Computed values

zinc-blende GaSb (space group F-43m), +2.4% shear strain between [001] and [110] by PET-MAD-S 1.6 (machine-learned potential) (remark: without LO-TO splitting) → highest optical phonon frequency at Γ 224 cm⁻¹; vs experiment: unstrained GaSb (zinc blende, F-43m): highest zone-centre phonon 225.6 cm⁻¹ (Raman scattering)
SiO2 (space group P21/c), +1.5% biaxial strain in the (100) plane by r2SCAN meta-GGA (remark: without LO-TO splitting) → highest optical phonon frequency at Γ 1210 cm⁻¹; vs experiment: unstrained SiO2 (P42/mnm): highest zone-centre phonon 966.2 cm⁻¹ (Raman)